Computed values

| Crystal | Symmetry | Case | Theory | Result | measured |
|---|---|---|---|---|---|
| silver(I,III) oxide (AgO) | P4$_{2}$/mmc | -0.75% biaxial strain in the (001) plane | PBEsol | average volume per atom 14.2 Å³ per atom | unstrained AgO (C2/c): volume = 13.33 Å³/atom (diffraction) |
| Hf2SSe3 | P3m1 | -1.2% uniaxial strain along [11-20] | PBE+D3(BJ) | average Poisson strain 0.212 % | - |